DFT results

Formula  Symmetry  System  Method  Remark  Result  measured
C16H6Cl2N4  P2_1/c  -  RS-DDH  -  theoretical min. direct gap 3.081 eV  -
C5H7N11O6  P-1  at p = 1 GPa  HSE06+D3(BJ)  doubtful: the cell isn't fully relaxed  theoretical min. direct gap 3.145 eV  -
HgI2  C2/m  at the lattice parameters of CdI2  HSE06+D3(BJ)  -  theoretical min. direct gap 2.118 eV  unstrained HgI2 (P42/nmc): band gap = 2.15 eV (298 K, direct)
cotunnite (Cl2Pb)  -  strained +2.25% in shear between [010] and [100]  rev-vdW-DF2  -  theoretical min. direct gap 3.905 eV  Cl2Pb (Pnma): band gap = 4.86 eV (probably a direct gap, at an unstated temperature, from optical spectra, on microcrystals embedded in NaCl)
M-type LuTaO4  C2/c  +2% biaxial strain in the (100) plane, other dimensions held  WC  -  theoretical min. direct gap 4.172 eV  -
CdMg3S3Se3Zn2  Cm  -  DFT-PBEsol  -  theoretical min. direct gap 1.684 eV  -
GaBr2  C2/m  at 6 GPa  DFT-HSE06  -  theoretical min. direct gap 3.533 eV; orientationally averaged effective hole mass (harmonic average) 0.632 mₑ; optical transition energy (median) 7.793 eV  -
KLiMg3O4  Cm  -  evGW@r2SCAN  -  theoretical min. direct gap 6.777 eV  -
chalcopyrite AgGaTe2  -  -  r2SCAN+rVV10  -  theoretical min. direct gap 0.703 eV  band gap = 1.32 eV
La2Zr2O7  Fd-3m  +2.4% biaxial strain in the (111) plane  RS-DDH  -  theoretical min. direct gap 6.117 eV  -
Mg2S4Sn  Cmc2_1  -  rSCAN  -  theoretical min. direct gap 1.586 eV  Mg2S4Sn (orthorhombic, Pnma): band gap = 2.05 eV (approximate)
Cd2S2Se3TeZn4  Cm  +2% strain applied along the [001] axis  r2SCANh  -  theoretical min. direct gap 1.712 eV  -
Ba2HgP2  Cmc2_1  -  DFT-r2SCAN  -  theoretical min. direct gap 0.626 eV  -
spinel Ge3N4  -  under biaxial strain of -1.6% in the (110) plane  r2SCAN50  -  theoretical min. direct gap 6.418 eV; optical transition energy (median) 12.84 eV  -
CuAu-ordered InGaP2  P-4m2  -  DFT-PBEsol  -  theoretical min. direct gap 0.907 eV  Ga0.5In0.5P (alloy, F-43m): band gap = 1.9 eV (298 K, direct, random alloy (disordered Ga/In))
PdS2Br6  P-1  -  B1WC  -  theoretical min. direct gap 2.294 eV  -
zircon O4ScV  -  -  DFT-PBEsol  -  theoretical min. direct gap 2.603 eV  optical gap = 3.49 eV (77 K, lowest band of the luminescence excitation spectrum)
Cs2NaSbO4  I-4  at 1.5 GPa  revM11  -  theoretical min. direct gap 9.891 eV  -
NaBiHf2O6  C2/m  on the lattice of NaBiTi2O6  DFT-HSE06  -  theoretical min. direct gap 3.978 eV  -
O4PtSe  Cmcm  at p = 5 GPa  GW (G0W0 from HSE06)  -  theoretical min. direct gap 2.077 eV  -
O8Pt5  F-43m  -  r2SCAN+rVV10  -  theoretical min. direct gap 0.378 eV  -
Nb2Sn3S10  C2/m  +4.5% shear strain between [010] and [100]  PBE0  -  theoretical min. direct gap 1.511 eV  -
As4Sn3  P-43m  at p = 3 GPa  B3PW91  -  theoretical min. direct gap 1.658 eV  -
In2Mg2S3Te2  P-3m1  -  rev-vdW-DF2  -  theoretical min. direct gap 1.259 eV  -
C5H6N4S  P21  -  rVV10  -  theoretical min. direct gap 1.224 eV  -
C2H6O6  P2_1/c  at p = 3 GPa  HSE06+D3  -  theoretical min. direct gap 5.557 eV  -
C26H16S2  P2/c  -  vdW-DF-cx  -  theoretical min. direct gap 2.475 eV  -
Cd4SeTe3  P-43m  under biaxial strain of -1.6% in the (001) plane  B3LYP  -  theoretical min. direct gap 1.655 eV  -
BaCa3Ge4O12  Pm  under biaxial strain of -2.4% in the (100) plane  LMBJ  -  theoretical min. direct gap 3.312 eV  -
AlS2  P-1  at the lattice parameters of GaS2  BEEF-vdW  -  theoretical min. direct gap 1.592 eV  -
AlCuGa4Te8  P-42m  -  Hartree-Fock  -  theoretical min. direct gap 6.259 eV  -
IrN2  P21/c  +1% uniaxial strain along [010]  MS1  -  theoretical min. direct gap 1.102 eV  -